Formula; Symmetry; experimental value; Theory; Result
orthorhombic ordered Ta₀.₅Nb₀.₅SeCl; Pmn2₁; -; r2SCAN; energy of formation -1.20 eV per atom
tetragonal NaBF₄; I4₁/a; NaBF4 (Cmcm): volume 12.11 Å³/atom (diffraction); r2SCAN; volume 10.7 Å³ per atom